Relaxed structures from a DFT study of Pd on Cd's site in CdS (P63mc)

They can include metastable forms and reference structures, such as a clean host or a free molecule. Learned potentials proposed many of the starting structures, and made any amorphous part.

A periodic cell (Cd47PdS48, charge +1, atomic moments summing to 2.3 μB), relaxed in r2SCAN+rVV10:
96
Lattice="0 0 13.4722 12.4308 7.1769 0 0 14.3539 0" pbc="T T T"
Cd 4.115 2.406 -0.001
Cd 2.067 5.946 0.011
Cd 6.215 5.981 0
Cd 8.297 9.579 0.014
Pd 12.429 9.564 0.004
Cd 2.032 13.155 0.017
Cd 6.201 13.154 0.003
Cd 12.421 16.735 0.001
S 0.005 2.395 2.383
S 4.141 2.397 2.528
S 2.074 5.971 2.535
S 6.221 5.983 2.535
S -0.001 9.566 2.535
S 4.143 9.569 2.533
S 8.295 9.572 2.537
S 10.358 13.145 2.524
S 2.064 13.161 2.539
S 6.212 13.158 2.537
S 8.29 16.744 2.526
S 10.367 20.337 2.523
Cd 10.362 8.367 3.342
Cd 12.428 11.969 3.339
Cd 2.083 15.551 3.341
Cd 4.156 4.787 3.378
Cd 2.071 8.376 3.375
Cd 6.213 8.373 3.378
Cd 4.144 11.96 3.378
Cd 8.281 11.968 3.378
Cd 6.22 15.55 3.372
Cd 10.359 15.543 3.368
Cd 8.292 19.136 3.37
Cd 12.426 19.13 3.378
S 2.062 1.205 5.867
S -0.001 4.77 5.866
S 4.14 4.779 5.915
S 2.071 8.367 5.912
S 6.218 8.377 5.915
S 10.374 8.38 5.869
S 4.134 11.965 5.915
S 8.291 11.962 5.915
S 10.359 15.538 5.905
S 6.207 15.553 5.909
S 8.295 19.141 5.908
S 12.429 19.142 5.915
Cd 0.003 2.393 6.713
Cd 4.135 2.388 6.743
Cd 2.064 5.974 6.734
Cd 6.219 5.98 6.733
Cd 10.361 5.99 6.739
Cd 4.141 9.57 6.743
Cd 8.297 9.567 6.734
Cd 10.368 13.149 6.74
Cd 2.067 13.17 6.739
Cd 6.212 13.158 6.735
Cd 8.288 16.744 6.731
Cd 12.427 16.743 6.734
S 0.001 2.392 9.25
S 4.125 2.382 9.294
S 2.055 5.971 9.285
S 6.219 5.983 9.272
S 10.36 6.002 9.29
S 0 9.565 9.273
S 4.142 9.571 9.285
S 8.304 9.557 9.284
S 10.378 13.141 9.291
S 2.069 13.181 9.29
S 6.212 13.156 9.274
S 8.288 16.743 9.272
Cd 2.049 1.208 10.113
Cd 0.006 4.759 10.11
Cd 4.147 4.788 10.086
Cd 2.071 8.371 10.1
Cd 6.217 8.374 10.098
Cd 10.381 8.389 10.103
Cd 0 11.956 10.085
Cd 4.138 11.965 10.1
Cd 8.282 11.959 10.083
Cd 6.215 15.548 10.093
Cd 10.359 15.545 10.091
Cd 8.288 19.136 10.091
S 4.136 4.782 12.626
S 8.305 4.799 12.636
S 2.05 8.332 12.643
S 6.237 8.383 12.643
S 4.106 11.985 12.644
S 8.274 11.952 12.623
S 6.172 15.549 12.638
S 10.362 15.508 12.635
S 12.422 19.134 12.625
S 1.939 1.25 12.691
S 10.48 8.449 12.682
S 12.413 11.814 12.692
Cd 10.374 5.988 13.466
Cd 4.129 9.568 13.466
Cd 10.336 13.124 13.469
Cd 8.28 16.735 13.46

A periodic cell (Cd23PdS24, charge -2), relaxed in r2SCAN+rVV10:
48
Lattice="8.2872 0 -6.7361 -4.1436 7.1769 -6.7361 4.1436 7.1769 6.7361" pbc="T T T"
Cd 4.186 4.788 -10.113
Cd 2.144 8.392 -10.097
Cd 6.177 8.388 -10.096
S 4.167 4.744 -7.569
S 2.066 8.332 -7.538
S 6.233 8.317 -7.54
Cd 2.083 5.924 -6.752
Cd 6.332 5.874 -6.783
Cd -2.069 6.066 -6.787
Cd -0.073 9.494 -6.773
Cd 4.154 9.528 -6.753
Pd 8.291 2.323 -6.641
S 4.167 2.36 -4.222
S 8.305 2.36 -4.25
S 2.107 5.948 -4.21
S -2.038 5.982 -4.228
S 6.264 5.952 -4.215
S 0.01 9.554 -4.204
S 4.167 9.55 -4.197
S 8.319 9.566 -4.216
S 6.236 13.146 -4.199
Cd 4.194 4.747 -3.377
Cd 8.333 4.686 -3.367
Cd 2.079 8.349 -3.39
Cd 6.256 8.342 -3.387
Cd 4.164 11.957 -3.374
Cd 2.095 1.202 -3.29
Cd 0.01 4.774 -3.31
Cd 10.379 8.341 -3.292
S 1.956 1.26 -0.8
S 0.016 4.572 -0.824
S 4.138 4.753 -0.83
S 8.3 4.758 -0.809
S 2.067 8.334 -0.849
S 6.201 8.341 -0.848
S 10.457 8.411 -0.803
S 4.132 11.923 -0.834
S 0.002 11.957 -0.838
Cd 1.977 5.895 -0.06
Cd 6.212 5.943 -0.007
Cd 10.361 6.054 -0.026
Cd 4.129 9.528 0.012
Cd 8.347 9.479 -0.044
Cd 0.007 9.562 -0.023
S 2.075 5.973 2.5
S 6.23 5.978 2.535
S 4.156 9.551 2.528
Cd 4.142 4.779 3.351

A periodic cell (Cd23PdS24, charge -2), relaxed in r2SCAN+rVV10 with forces of up to 0.27 eV/Å left:
48
Lattice="8.2872 0 -6.7361 -4.1436 7.1769 -6.7361 4.1436 7.1769 6.7361" pbc="T T T"
Cd 4.242 4.727 -10.069
Cd 6.155 8.419 -10.114
S 1.991 8.348 -7.619
S 4.125 4.779 -7.526
S 6.209 8.292 -7.543
Pd 7.533 2.376 -7.427
Cd 2.018 5.963 -6.782
Cd 6.307 5.845 -6.738
Cd -2.119 6.131 -6.732
Cd 4.086 9.425 -6.725
Cd 4.111 2.422 -6.598
Cd 6.255 12.903 -6.633
S 8.355 2.418 -4.406
S -2.011 5.989 -4.175
S 2.124 5.979 -4.235
S 6.296 5.956 -4.177
S 4.207 9.533 -4.179
S 8.449 9.527 -4.184
S 0.014 9.562 -4.227
S 4.168 2.394 -4.07
S 6.284 13.108 -4.098
Cd 6.373 1.249 -3.479
Cd 8.398 4.693 -3.366
Cd 2.08 8.363 -3.401
Cd 6.358 8.361 -3.382
Cd 4.152 11.95 -3.375
Cd 0.059 4.767 -3.306
Cd 4.193 4.819 -3.317
Cd 2.087 1.192 -3.205
S 2.045 8.255 -0.865
S 6.195 8.383 -0.851
S 8.266 4.64 -0.801
S 0.058 4.661 -0.811
S 4.174 4.755 -0.776
S 0.064 11.868 -0.835
S 4.055 11.973 -0.839
S 1.744 1.325 -0.735
S 9.973 8.022 -0.703
Cd 3.969 2.287 -0.072
Cd 4.075 9.544 -0.11
Cd 6.268 5.992 -0.014
Cd 0.013 9.481 0.018
Cd 2.062 5.871 0.11
S 4.31 9.622 2.395
S 6.243 6.001 2.541
S 2.116 6.117 2.637
Cd 4.14 4.786 3.341
Cd 2.366 8.582 3.661

A periodic cell (Cd47PdS48, charge -1, atomic moments summing to 0.8 μB), relaxed in r2SCAN+rVV10:
96
Lattice="0 0 13.4722 12.4308 7.1769 0 0 14.3539 0" pbc="T T T"
Cd 6.185 13.153 0.004
Cd 12.416 16.727 0.006
Pd 11.982 9.384 0.36
S 2.111 6.03 2.526
S 6.217 5.982 2.535
S 10.39 6.04 2.487
S 4.183 9.586 2.541
S 8.337 9.569 2.494
S 2.107 13.16 2.515
S 6.239 13.174 2.549
S 10.372 13.191 2.526
S 4.211 16.758 2.516
S 8.324 16.778 2.541
S 0.183 2.515 2.588
S 0.024 9.584 2.551
Cd 10.512 8.473 3.24
Cd 8.325 4.837 3.33
Cd 6.268 8.379 3.337
Cd 0.015 11.999 3.327
Cd 8.319 11.955 3.333
Cd 4.136 4.778 3.375
Cd 0.03 4.883 3.389
Cd 2.109 8.406 3.384
Cd 4.164 11.977 3.377
Cd 2.165 15.542 3.363
Cd 6.263 15.57 3.38
Cd 10.38 15.565 3.383
S 10.378 8.386 5.818
S 0 4.822 5.925
S 4.132 4.781 5.924
S 8.289 4.794 5.877
S 2.082 8.369 5.928
S 6.221 8.37 5.882
S 0.018 11.963 5.876
S 4.147 11.96 5.92
S 8.295 11.98 5.881
S 2.102 15.536 5.905
S 6.219 15.562 5.923
S 10.36 15.554 5.926
Cd 0.02 2.403 6.67
Cd 6.216 5.98 6.73
Cd 10.373 6.001 6.673
Cd 0.007 9.579 6.742
Cd 4.16 9.565 6.749
Cd 8.308 9.573 6.673
Cd 6.223 13.161 6.741
Cd 8.292 16.767 6.748
Cd 4.141 2.391 6.786
Cd 2.07 5.979 6.8
Cd 2.072 13.16 6.766
Cd 10.356 13.159 6.78
S 0.031 2.391 9.202
S 8.263 9.579 9.214
S 10.358 20.302 9.214
S 4.102 2.368 9.32
S 2.023 5.942 9.334
S 6.201 5.967 9.272
S 4.136 9.549 9.289
S 0.001 9.561 9.281
S 10.384 13.135 9.315
S 2.074 13.172 9.302
S 6.212 13.155 9.28
S 8.278 16.74 9.288
Cd 10.373 8.376 9.954
Cd 4.128 4.77 10.133
Cd 8.287 4.791 10.115
Cd 2.063 8.347 10.131
Cd 6.228 8.363 10.116
Cd 0.002 11.963 10.114
Cd 4.141 11.951 10.118
Cd 8.289 11.956 10.115
Cd 10.358 15.539 10.119
Cd 6.197 15.551 10.127
Cd 2.019 1.194 10.26
Cd 12.406 11.877 10.264
S 10.355 8.386 12.465
S 0.007 11.941 12.646
S 8.267 11.977 12.646
S 4.108 4.76 12.666
S 8.292 4.789 12.651
S 2.039 8.299 12.67
S 6.218 8.37 12.651
S 4.121 11.934 12.655
S 10.335 15.53 12.658
S 6.158 15.555 12.664
S 1.828 1.262 12.756
S 12.354 11.69 12.773
Cd 3.987 2.326 13.435
Cd 10.388 6.054 13.401
Cd 8.354 9.563 13.411
Cd 10.411 13.109 13.441
Cd 2.073 13.232 13.424
Cd 1.941 5.855 13.452
Cd 6.188 5.962 13.462
Cd 4.112 9.524 13.47
Cd 8.251 16.739 13.47

A periodic cell (Cd23PdS24, charge -1, atomic moments summing to 0.8 μB), relaxed in r2SCAN+rVV10:
48
Lattice="8.2872 0 -6.7361 -4.1436 7.1769 -6.7361 4.1436 7.1769 6.7361" pbc="T T T"
Cd 4.108 4.855 -10.106
Cd 6.152 8.425 -10.065
S 4.071 4.825 -7.562
S 1.982 8.425 -7.55
S 6.149 8.415 -7.52
Cd 4.199 2.407 -6.767
Cd -2.113 6.028 -6.754
Pd 8.228 2.409 -6.659
Cd 1.998 6.016 -6.734
Cd 6.171 6.005 -6.728
Cd 4.065 9.633 -6.744
Cd 8.247 9.598 -6.736
S 4.115 2.418 -4.212
S 8.301 2.476 -4.19
S -2.103 6.034 -4.203
S 2.012 6.014 -4.189
S 6.168 6.023 -4.174
S -0.047 9.606 -4.196
S 4.101 9.619 -4.191
S 8.259 9.63 -4.195
S 6.181 13.242 -4.207
Cd 6.244 1.299 -3.369
Cd 4.093 4.809 -3.368
Cd 2.025 8.413 -3.366
Cd 6.186 8.421 -3.374
Cd 4.109 12.031 -3.393
Cd 2.041 1.243 -3.312
Cd -0.064 4.818 -3.3
Cd 8.252 4.815 -3.327
S 10.466 8.506 -0.869
S 4.091 11.972 -0.853
S 1.887 1.217 -0.805
S -0.145 4.701 -0.795
S 4.047 4.795 -0.82
S 8.258 4.875 -0.78
S 2.022 8.363 -0.823
S 6.217 8.408 -0.832
S -0.054 11.986 -0.834
Cd 3.974 2.369 -0.011
Cd 1.903 5.934 -0.02
Cd 6.123 6.006 -0.011
Cd 10.353 6.128 -0.025
Cd 4.112 9.574 -0.024
S 2.018 6.038 2.528
S 6.161 6.031 2.529
S 4.139 9.628 2.499
Cd 4.086 4.83 3.359
Cd 2.073 8.436 3.355

A periodic cell (Cd23PdS24, charge -1, atomic moments summing to 0.8 μB), relaxed in r2SCAN+rVV10:
48
Lattice="8.2872 0 -6.7361 -4.1436 7.1769 -6.7361 4.1436 7.1769 6.7361" pbc="T T T"
Cd 4.173 4.831 -10.11
Cd 6.193 8.423 -10.106
S 4.131 4.799 -7.566
S 2.077 8.414 -7.576
S 6.211 8.411 -7.555
Cd 4.282 2.382 -6.765
Cd 2.071 6.014 -6.741
Cd 6.193 6.018 -6.721
Cd 4.146 9.63 -6.739
S 8.37 2.454 -4.313
S 4.188 2.393 -4.212
S -2.035 6.009 -4.198
S 2.087 5.996 -4.197
S 6.244 5.997 -4.174
S 0.03 9.578 -4.201
S 4.182 9.597 -4.193
S 8.331 9.607 -4.208
S 6.256 13.225 -4.22
Cd 6.347 1.294 -3.399
Cd 4.166 4.785 -3.375
Cd 8.332 4.754 -3.355
Cd 2.104 8.393 -3.367
Cd 6.267 8.395 -3.374
Cd 4.192 12.011 -3.399
Cd 2.115 1.206 -3.33
Cd 0.012 4.794 -3.315
S 10.571 8.517 -0.855
S 4.182 11.939 -0.859
S 2.022 1.124 -0.819
S -0.098 4.762 -0.804
S 4.113 4.769 -0.826
S 8.341 4.859 -0.805
S 2.101 8.354 -0.825
S 6.299 8.381 -0.834
S 0.007 11.962 -0.845
Pd 0.168 2.477 -0.136
Cd 4.072 2.344 -0.015
Cd 1.987 5.93 -0.012
Cd 6.199 5.972 -0.03
Cd 10.428 6.133 -0.04
Cd 4.2 9.547 -0.017
Cd 0.024 9.573 -0.015
Cd 2.107 13.118 -0.003
S 2.093 6.019 2.531
S 6.24 5.995 2.512
S 4.207 9.598 2.506
Cd 4.163 4.803 3.347
Cd 2.131 8.412 3.376

A periodic cell (Cd23PdS24, atomic moments summing to 1.6 μB), relaxed in r2SCAN+rVV10 with forces of up to 0.10 eV/Å left:
48
Lattice="8.2872 0 -6.7361 -4.1436 7.1769 -6.7361 4.1436 7.1769 6.7361" pbc="T T T"
Cd 4.13 4.806 -10.123
S 4.088 4.82 -7.585
S 6.227 8.338 -7.635
S 2.141 8.38 -7.633
Cd 6.226 5.925 -6.792
Cd 4.021 2.463 -6.69
Cd -2.049 5.992 -6.701
Cd 2.029 6.01 -6.73
Cd 0.117 9.595 -6.737
Cd 4.197 9.573 -6.746
S 8.289 2.367 -4.446
S 4.129 2.428 -4.166
S -2.044 5.972 -4.162
S 2.04 5.987 -4.184
S 6.22 5.999 -4.244
S 0.031 9.606 -4.196
S 4.145 9.584 -4.21
S 8.294 9.588 -4.218
S 6.206 13.176 -4.24
Cd 8.275 4.728 -3.454
Cd -2.083 8.409 -3.455
Cd 6.246 1.227 -3.449
Cd 4.151 4.83 -3.373
Cd 6.228 8.383 -3.388
Cd 4.155 11.977 -3.36
Cd 2.093 1.205 -3.279
Cd 0.007 4.743 -3.299
Cd 2.083 8.379 -3.346
Cd 10.353 8.408 -3.303
S 8.296 4.785 -0.895
S -0.044 4.544 -0.754
S 4.142 4.803 -0.831
S 2.021 8.29 -0.811
S 6.17 8.371 -0.845
S 4.135 11.922 -0.819
S -0.003 12.007 -0.815
S 2.17 1.219 -0.747
S 10.298 8.534 -0.746
Pd 0.025 2.183 -0.14
Cd 10.341 6.07 -0.053
Cd 2.009 5.876 0.027
Cd 6.235 5.982 -0.002
Cd 4.083 9.526 0.022
Cd -0.02 9.585 -0.032
S 6.236 6.014 2.54
S 2.065 6.008 2.571
S 4.157 9.544 2.563
Cd 4.163 4.821 3.376

A periodic cell (Cd23PdS24, charge +2, net moment 2 μB), relaxed in HSE06 with forces of up to 0.14 eV/Å left:
48
Lattice="8.2872 0 -6.7361 -4.1436 7.1769 -6.7361 4.1436 7.1769 6.7361" pbc="T T T"
Cd 2.069 8.364 -10.111
S 4.115 4.776 -7.577
S 2.053 8.39 -7.588
S 6.202 8.363 -7.593
Cd 6.251 13.14 -6.75
Cd 4.149 2.417 -6.707
Pd 8.275 2.387 -6.733
Cd 2.051 5.985 -6.725
Cd 6.151 5.984 -6.735
Cd 4.14 9.584 -6.719
S 8.312 2.404 -4.366
S 4.145 2.387 -4.177
S -2.063 5.972 -4.167
S 2.053 5.98 -4.186
S 6.208 5.984 -4.216
S 0.009 9.566 -4.219
S 4.151 9.583 -4.196
S 8.303 9.561 -4.192
S 6.23 13.178 -4.231
Cd 0.007 4.755 -3.38
Cd 4.138 4.798 -3.387
Cd 8.277 4.825 -3.388
Cd -2.036 8.363 -3.38
Cd 2.086 8.375 -3.371
Cd 6.221 8.381 -3.379
Cd 0.022 11.948 -3.379
Cd 4.153 11.981 -3.385
Cd 8.275 11.957 -3.378
S 8.298 4.806 -0.86
S 1.893 1.248 -0.768
S -0.035 4.608 -0.772
S 4.128 4.773 -0.848
S 2.064 8.325 -0.834
S 6.267 8.359 -0.842
S 10.526 8.478 -0.81
S 0.002 11.939 -0.845
S 4.122 11.987 -0.847
Cd 4.16 9.565 -0.069
Cd 4.132 2.407 0.001
Cd 2.088 5.957 0.031
Cd 6.204 5.971 0.003
Cd 0.004 9.544 0.004
Cd 2.048 13.103 0.042
S 6.219 5.997 2.54
S 4.162 9.578 2.478
S 2.083 5.986 2.558
Cd 2.111 8.401 3.306
Cd 6.19 8.379 3.347

A periodic cell (Cd23PdS24, charge +1, net moment 3 μB), relaxed in HSE06:
48
Lattice="8.2872 0 -6.7361 -4.1436 7.1769 -6.7361 4.1436 7.1769 6.7361" pbc="T T T"
S 4.122 4.778 -7.578
S 2.057 8.384 -7.594
S 6.208 8.353 -7.598
Cd 6.188 5.958 -6.754
Cd 6.226 13.142 -6.75
Cd 4.133 2.408 -6.709
Pd 8.273 2.386 -6.734
Cd 2.056 5.985 -6.737
Cd 4.144 9.567 -6.729
S 8.293 2.39 -4.349
S 4.137 2.392 -4.176
S -2.059 5.974 -4.173
S 2.063 5.983 -4.195
S 6.219 5.983 -4.226
S 0.013 9.575 -4.215
S 4.154 9.577 -4.2
S 8.305 9.56 -4.196
S 6.223 13.16 -4.221
Cd 6.21 1.184 -3.391
Cd 0.015 4.757 -3.383
Cd 4.148 4.801 -3.385
Cd 8.285 4.804 -3.396
Cd -2.042 8.374 -3.394
Cd 2.086 8.377 -3.374
Cd 6.227 8.374 -3.381
Cd 0.021 11.959 -3.375
Cd 4.15 11.971 -3.375
Cd 8.282 11.954 -3.38
S 8.291 4.785 -0.862
S 1.94 1.265 -0.774
S 0.003 4.637 -0.787
S 4.145 4.789 -0.846
S 2.058 8.335 -0.836
S 6.239 8.369 -0.841
S 10.459 8.44 -0.787
S -0.002 11.947 -0.838
S 4.115 11.988 -0.836
Cd 4.141 2.416 -0.006
Cd 2.089 5.96 0.025
Cd 6.215 5.98 0.003
Cd -0.002 9.551 -0.002
Cd 4.141 9.568 -0.05
Cd 2.04 13.144 0.028
S 6.223 6 2.545
S 4.149 9.57 2.494
S 2.082 5.989 2.558
Cd 2.101 8.393 3.353
Cd 6.191 8.387 3.365

A periodic cell (Cd23PdS24, net moment 2 μB), relaxed in HSE06:
48
Lattice="8.2872 0 -6.7361 -4.1436 7.1769 -6.7361 4.1436 7.1769 6.7361" pbc="T T T"
S 4.103 4.775 -7.57
S 2.065 8.383 -7.613
S 6.174 8.41 -7.632
Cd 4.214 2.385 -6.725
Cd 2.043 5.991 -6.734
Cd 6.128 6.042 -6.738
Cd 8.272 9.527 -6.736
Cd 4.12 9.602 -6.738
S 8.29 2.429 -4.419
S 4.14 2.388 -4.181
S -2.062 5.967 -4.175
S 2.039 5.985 -4.189
S 6.187 6.003 -4.197
S 0.004 9.558 -4.231
S 4.149 9.575 -4.203
S 8.318 9.553 -4.188
S 6.226 13.172 -4.232
Cd 6.265 1.225 -3.428
Cd 4.122 4.792 -3.372
Cd 8.272 4.777 -3.426
Cd -2.11 8.396 -3.448
Cd 2.075 8.38 -3.362
Cd 6.228 8.39 -3.355
Cd 0.005 11.944 -3.381
Cd 4.156 11.978 -3.387
Cd 8.28 11.959 -3.375
Cd 2.079 1.17 -3.333
Cd -0.005 4.78 -3.278
S 8.298 4.812 -0.875
S 2.005 1.088 -0.788
S 4.097 4.758 -0.829
S 2.077 8.345 -0.821
S 6.269 8.36 -0.818
S 10.535 8.47 -0.756
S -0.011 11.917 -0.84
S 4.156 11.92 -0.85
S -0.104 4.777 -0.731
Pd 0.122 2.458 -0.102
Cd 4.088 2.339 -0.039
Cd 6.19 5.948 -0.026
Cd 2.024 5.954 0.03
Cd 10.386 6.021 -0.043
Cd 4.173 9.534 0.003
Cd 2.078 13.058 0.021
S 6.214 5.972 2.517
S 4.179 9.588 2.541
S 2.079 6.011 2.572
Cd 2.126 8.404 3.421

A periodic cell (Cd23PdS24, charge -1, net moment 1 μB), relaxed in HSE06:
48
Lattice="8.2872 0 -6.7361 -4.1436 7.1769 -6.7361 4.1436 7.1769 6.7361" pbc="T T T"
Cd 4.125 4.85 -10.091
S 2.001 8.389 -7.565
S 4.074 4.805 -7.548
S 6.173 8.354 -7.525
Cd 8.247 9.577 -6.751
Cd 6.208 5.936 -6.724
Cd -2.103 6.046 -6.737
Cd 2 5.995 -6.713
Cd 4.083 9.573 -6.743
Pd 7.878 2.253 -6.398
S 4.119 2.401 -4.187
S -2.065 6.001 -4.171
S 2.012 5.988 -4.164
S 6.181 6.017 -4.166
S 0.015 9.596 -4.194
S 4.119 9.616 -4.191
S 8.255 9.634 -4.213
S 6.212 13.239 -4.21
S 8.38 2.513 -4.096
Cd 6.282 1.309 -3.404
Cd 4.109 4.798 -3.361
Cd 6.199 8.418 -3.375
Cd 4.136 12.032 -3.392
Cd 8.275 4.882 -3.291
Cd -2.045 8.396 -3.335
Cd 2.066 8.388 -3.346
Cd 2.042 1.233 -3.225
Cd -0.047 4.761 -3.232
S 10.301 8.405 -0.937
S 4.084 4.775 -0.818
S 8.245 4.822 -0.758
S 2.017 8.316 -0.807
S 6.17 8.385 -0.841
S -0.032 11.968 -0.831
S 4.086 11.968 -0.85
S 1.866 1.247 -0.727
S -0.117 4.582 -0.722
Cd 4.001 2.341 -0.02
Cd 1.92 5.864 -0.017
Cd 6.135 6 0.02
Cd 10.352 6.062 -0.027
Cd 4.09 9.566 -0.021
Cd 8.275 9.567 -0.007
S 2.054 6.022 2.526
S 4.159 9.602 2.503
S 6.186 6.04 2.559
Cd 2.073 8.432 3.291
Cd 4.119 4.815 3.365

A periodic cell (Cd23PdS24, charge -2), relaxed in HSE06 with forces of up to 0.13 eV/Å left:
48
Lattice="8.2872 0 -6.7361 -4.1436 7.1769 -6.7361 4.1436 7.1769 6.7361" pbc="T T T"
Cd 4.216 4.809 -10.047
S 2.047 8.433 -7.696
S 4.157 4.848 -7.515
S 6.234 8.346 -7.516
Cd -2.071 6.106 -6.756
Cd 2.066 6.082 -6.793
Cd 4.116 9.599 -6.839
Cd 4.138 2.447 -6.679
Cd 6.356 5.907 -6.734
Pd 7.574 1.811 -6.105
S 4.175 9.574 -4.253
S 4.08 2.414 -4.151
S -2.007 5.973 -4.198
S 2.107 6.001 -4.232
S 6.279 6.001 -4.173
S 0.073 9.586 -4.237
S 8.328 9.616 -4.23
S 8.5 2.489 -4.07
S 6.238 13.106 -4.099
Cd 6.325 1.282 -3.658
Cd 4.186 4.811 -3.365
Cd 2.121 8.384 -3.386
Cd 6.266 8.409 -3.395
Cd 4.129 11.954 -3.375
Cd 0.054 4.804 -3.264
Cd 8.38 4.849 -3.291
Cd -1.973 8.356 -3.333
Cd 2.055 1.207 -3.193
S 10.168 8.382 -0.965
S 6.2 8.412 -0.856
S 0.037 11.98 -0.859
S 0.037 4.642 -0.793
S 4.182 4.807 -0.822
S 2.081 8.377 -0.847
S 4.133 12 -0.83
S 1.884 1.303 -0.721
S 8.406 4.86 -0.748
Cd 4.054 2.346 -0.084
Cd 2.016 5.925 -0.061
Cd 6.278 6.009 -0.028
Cd 0.002 9.601 -0.032
Cd 4.139 9.6 -0.021
Cd 10.565 6.192 0.124
S 2.132 6.038 2.488
S 6.239 6.03 2.526
S 4.214 9.621 2.496
Cd 4.167 4.802 3.328
Cd 2.158 8.433 3.306

A periodic cell (Cd23PdS24, charge +4), relaxed in HSE06 with forces of up to 0.10 eV/Å left:
48
Lattice="8.2872 0 -6.7361 -4.1436 7.1769 -6.7361 4.1436 7.1769 6.7361" pbc="T T T"
Cd 4.124 4.825 -10.062
S 6.179 8.315 -7.665
S 2.179 8.368 -7.672
S 4.141 4.861 -7.546
Cd 2.052 6.043 -6.663
Cd 8.23 9.414 -6.727
Cd 4.212 9.55 -6.689
Pd 8.319 2.378 -6.564
Cd 6.175 6.008 -6.645
Cd 0.532 9.819 -6.606
Cd 6.287 12.807 -6.635
Cd 3.685 2.708 -6.52
S 8.283 2.723 -4.353
S 6.173 6.08 -4.156
S 0.007 9.554 -4.222
S 4.1 9.644 -4.179
S 8.239 9.635 -4.191
S 6.262 13.25 -4.21
S 4.133 2.472 -4.101
S -2.06 6.007 -4.078
S 2.014 6.013 -4.131
Cd 6.237 1.269 -3.454
Cd -2.095 8.437 -3.446
Cd 6.165 8.464 -3.369
Cd 0.056 11.908 -3.358
Cd 4.183 12.043 -3.401
Cd 4.116 4.907 -3.336
Cd 8.26 5.07 -3.27
Cd 2.083 8.387 -3.306
Cd 0.014 4.821 -3.196
S 0.977 0.766 -1.194
S 11.416 8.005 -1.21
S 4.177 12.034 -0.869
S 4.144 4.826 -0.817
S 8.283 4.791 -0.791
S 2.044 8.267 -0.776
S 6.216 8.374 -0.832
S 0.048 11.787 -0.836
S 0.013 4.556 -0.524
Cd 4.098 9.603 -0.188
Cd 6.224 6.012 0.028
Cd 2.141 5.943 0.177
Cd 2.086 12.697 0.24
S 4.159 9.772 2.384
S 6.212 5.998 2.561
S 2.145 6.046 2.692
Cd 2.103 8.521 2.899
Cd 6.143 8.426 2.977

A periodic cell (Cd23PdS24, charge +3, net moment 1 μB), relaxed in HSE06 with forces of up to 0.16 eV/Å left:
48
Lattice="8.2872 0 -6.7361 -4.1436 7.1769 -6.7361 4.1436 7.1769 6.7361" pbc="T T T"
Cd 4.168 4.819 -10.097
Cd 6.067 8.492 -10.148
S 4.19 4.845 -7.566
S 6.199 8.297 -7.613
S 2.148 8.355 -7.628
Cd 6.302 5.927 -6.681
Cd 2.086 6.005 -6.686
Cd 8.268 9.382 -6.673
Cd 4.209 9.545 -6.702
Cd 6.359 12.839 -6.661
Cd 3.698 2.695 -6.558
Cd 0.488 9.818 -6.598
S 8.141 2.691 -4.207
S 2.037 6.005 -4.167
S 6.183 6.089 -4.176
S -0.062 9.552 -4.224
S 4.069 9.641 -4.182
S 6.264 13.216 -4.211
S 4.079 2.44 -4.13
S -2.06 6.064 -4.142
S 8.268 9.592 -4.137
Cd 6.173 1.228 -3.414
Cd 4.133 4.882 -3.375
Cd 6.138 8.472 -3.365
Cd 4.162 12.05 -3.43
Cd 2.03 8.382 -3.343
Cd 0.034 11.91 -3.348
Cd 0.011 4.843 -3.226
Cd 8.255 5.072 -3.246
S 1.023 0.861 -1.257
S 11.44 8.032 -1.021
S 4.173 12.058 -0.9
S 4.163 4.821 -0.848
S 8.319 4.813 -0.759
S 2.052 8.264 -0.819
S 6.181 8.379 -0.825
S 0.083 11.734 -0.836
S 0.107 4.545 -0.625
Cd 4.055 9.639 -0.201
Cd 6.226 5.999 0.016
Cd 2.135 5.939 0.14
Cd 2.071 12.867 0.136
Pd 0.283 2.36 0.331
S 4.077 9.786 2.348
S 6.181 6 2.535
S 2.13 6.035 2.663
Cd 6.05 8.439 2.918
Cd 2.133 8.482 3.105

A periodic cell (Cd23PdS24, charge +4), relaxed in HSE06 with forces of up to 0.16 eV/Å left:
48
Lattice="8.2872 0 -6.7361 -4.1436 7.1769 -6.7361 4.1436 7.1769 6.7361" pbc="T T T"
Cd 1.852 8.256 -10.004
S 4.088 4.808 -7.626
S 6.14 8.382 -7.613
S 2.027 8.343 -7.549
Cd 8.23 9.557 -6.824
Cd 2.019 5.984 -6.719
Cd 6.097 6.017 -6.732
Cd 4.075 9.532 -6.734
Cd 0.022 9.579 -6.688
Cd 3.699 2.608 -6.639
Cd 6.151 12.659 -6.612
S 7.679 1.991 -5.998
S 8.215 9.582 -4.267
S 4.115 2.387 -4.233
S -2.138 5.966 -4.246
S 2.055 5.974 -4.209
S 6.147 5.961 -4.243
S 0.011 9.567 -4.19
S 4.119 9.561 -4.228
S 6.176 13.136 -4.212
S 8.199 2.344 -4.103
Cd -0.049 4.811 -3.477
Cd 4.101 4.771 -3.361
Cd 8.249 4.998 -3.387
Cd -1.913 8.267 -3.353
Cd 6.171 8.347 -3.441
Cd 2.08 8.353 -3.369
Cd 4.107 11.92 -3.368
Cd 8.259 11.944 -3.399
S 2.196 1.068 -0.898
S 4.11 4.742 -0.853
S 8.205 4.731 -0.907
S -0.09 4.916 -0.915
S 6.184 8.301 -0.911
S 4.131 11.937 -0.852
S -0.029 11.959 -0.896
S 2.034 8.365 -0.819
Pd 0.781 2.827 -0.647
Cd 2.077 5.962 -0.064
Cd 4.146 9.549 -0.088
Cd 6.165 5.947 0
Cd 2.045 13.045 -0.003
S 2.075 5.942 2.482
S 6.214 5.941 2.501
S 4.184 9.588 2.482
Cd 2.054 8.39 2.692
Cd 4.157 4.782 3.319
Cd 6.2 8.302 3.284
